First-principles data

## Ag3Cd [P63/mmc]
AM05 results
near-Fermi-level density of states (DOS, window half-width ≈ 0.2 eV): 0.226 states/eV per atom

## monoclinic Hf3ZrS8 [No. 10]
PBE+D3(BJ) results
volume per atom: 21.6 Å^3/atom

## tetragonal SrCu2Sb2 [No. 129], under biaxial strain of -0.5% in the (001) plane
DFT-r2SCAN results
lattice constant a: 4.541 Å
lattice parameter c: 10.84 Å
density ρ: 6.809 g/cm3
mean nearest-neighbour (NN) spacing: 2.783 Å
distance from strontium to the closest atom in its first coordination shell: 3.417 Å
longest Sr bond length in the first coordination shell: 3.977 Å
experimental value: unstrained SrCu2Sb2 (CaBe2Ge2-type tetragonal, P4/nmm): a = 4.516, c = 10.901 Å (300 K, powder XRD)

## monoclinic GeSn2S3Se3 [No. 8]
r²SCAN+rVV10 results
volume per atom: 23.6 Å^3/atom

## Co2Pt3Si10 [I4/mmm], +1.2% biaxial strain in the (001) plane
SevenNet-l3i5 (machine-learned potential) results
volume per atom: 14.7 Å^3/atom

## rhombohedral HgZnSeTe [No. 160], under biaxial strain of -3% in the (10-10) plane
Stillinger-Weber (force field) results
strain energy: 14.17 meV/atom
mean biaxial stress (tension positive): -2.744 GPa

## Na4SrCS [P-6m2]
SevenNet-l3i5 (machine-learned potential) results
C11: 15.66 GPa
C12: 60.87 GPa
C13: 13.50 GPa
C33: 59.53 GPa
C44: -15.45 GPa

## willemite-II silicon nitride
DFT-PBEsol results
energy relative to the P63/m phase: 84.06 meV/atom